DFT results

Compound	Symmetry	Theory	Cell volume per atom [Å³ per atom]	measured
rhombohedral Ru4 Sc3 V1	No. 166	DFT-r2SCAN	15.4	-
rhombohedral Au1 Bi2 Cs5	No. 166	r2SCAN+rVV10	46.0	-
tetragonal Ga2 Ir1 Pd1	No. 123	DFT-r2SCAN	14.2	-
orthorhombic Cd1 O4 Ti1 Zn1	No. 63	DFT-r2SCAN	12.8	-
monoclinic Cl4 Cs2 F2 Tc1	No. 12	r2SCAN+rVV10	25.9	-
monoclinic K1 Nd3 Te8	No. 14	r2SCAN+rVV10	33.2	-
orthorhombic Br1 O1 Ti1	No. 59	r2SCAN+U+rVV10	18.9	volume = 18.77 Å³/atom (diffraction)
Sc4Pd15In	P4/mmm	DFT-r2SCAN	15.8	-
Sr5Pb3F	I4/mcm	DFT-r2SCAN	33.8	-
hexagonal Al3 Ni2 U1	No. 191	DFT-r2SCAN	15.7	-
monoclinic Na2 Pa1 S6 Sc2	No. 12	DFT-r2SCAN	23.3	-
Ba4NS	C2/m	r2SCAN+rVV10	39.3	-
monoclinic Cu1 F6 H2 Hg1	No. 14	r2SCAN+U	12.1	-
trigonal Ac2 S2 Te1	No. 164	r2SCAN+rVV10	33.1	-
Ta2VW	Fm-3m	DFT-r2SCAN	16.6	-
monoclinic Ac1 F6 K2 Rb1	No. 12	DFT-r2SCAN	22.6	-
cubic Ca1 Cu3 Ga2 Nb2 O12	No. 201	DFT-r2SCAN	10.4	-
LiPaMoO4	C2/m	r2SCAN+U	12.8	-
NaTl2IrF6	Fm-3m	DFT-r2SCAN	15.4	-
tetragonal La2 Rh1 Zn7	No. 115	DFT-r2SCAN	19.1	-
tetragonal Ba1 Ga2 Sn6	No. 123	DFT-r2SCAN	27.2	-
hexagonal Co1 Ga3 Ge2 Sc3	No. 189	DFT-r2SCAN	16.6	-
monoclinic Ho2 S6 Sc1 Tl3	No. 12	r2SCAN+rVV10	24.5	-
Cs3KPb4	Cmcm	DFT-r2SCAN	49.1	-
orthorhombic Ca3 O4 Zn1	No. 31	DFT-r2SCAN	15.1	-
monoclinic K1 Mo1 Rb1 Se4	No. 11	r2SCAN+rVV10	31.6	-
rhombohedral Ag6 Al1 Ba2 Mg1	No. 166	DFT-r2SCAN	26.0	-
orthorhombic Ge1 Sn1 Sr2 Te5	No. 36	r2SCAN+rVV10	33.2	-
triclinic Br25 Na1 Tc12	No. 2	r2SCAN+rVV10	28.4	volume = 28.01 Å³/atom (100 K, diffraction)
hexagonal Pt2 Sc1 Sn1	No. 194	DFT-r2SCAN	18.6	Pt2 Sc1 Sn1 (Fm-3m): volume = 17.28 Å³/atom (diffraction)
Zr3Ru	Cmcm	DFT-r2SCAN	21.0	-
La3Ni4As4	Immm	DFT-r2SCAN	19.0	-